Simulation summary

formula, space group, system, functional, remark, result, measured
cristobalite-type BAsO4, I-4, +1% uniaxial strain along [110], GGA-PBE, without LO-TO splitting, highest zone-center phonon frequency 925 cm⁻¹, -
rutile GeO2, -, +1.5% biaxial strain in the (001) plane, r2SCAN meta-GGA, -, volume 9.6 Å³ per atom, unstrained GeO2 (P42/mnm): volume = 9.26 Å³/atom (diffraction)
hexagonal MoReTe4, P-6m2, -, DFT-LDA, -, density of states within about 0.2 eV of the Fermi level 0.623 states/eV per atom; spin polarisation near the Fermi level 15.05 %; largest spin moment on one atom 0.364 μB, -
CuInSn2O6, Pmm2, -, PBE+U, -, density of states within about 0.2 eV of the Fermi level 0.192 states/eV per atom; spin polarisation near the Fermi level -81.58 %; largest spin moment on one atom 0.172 μB, -
trigonal Ge2Sc2Te5, P-3m1, +3% uniaxial strain along [1-100], rVV10, -, volume 30.2 Å³ per atom, -
hexagonal TiNbAlC, P-6m2, -, GGA-PBE, doubtful: it includes the strain energy of another functional's geometry, formation energy -0.67 eV per atom, -
cubic HfNbCl6, Fm-3m, -, DFT-LDA, -, density of states within about 0.2 eV of the Fermi level 0.646 states/eV per atom, -
monoclinic Ag2Ta8O21, C2/m, -, HSE06@PBE, -, calculated smallest direct gap 4.276 eV, -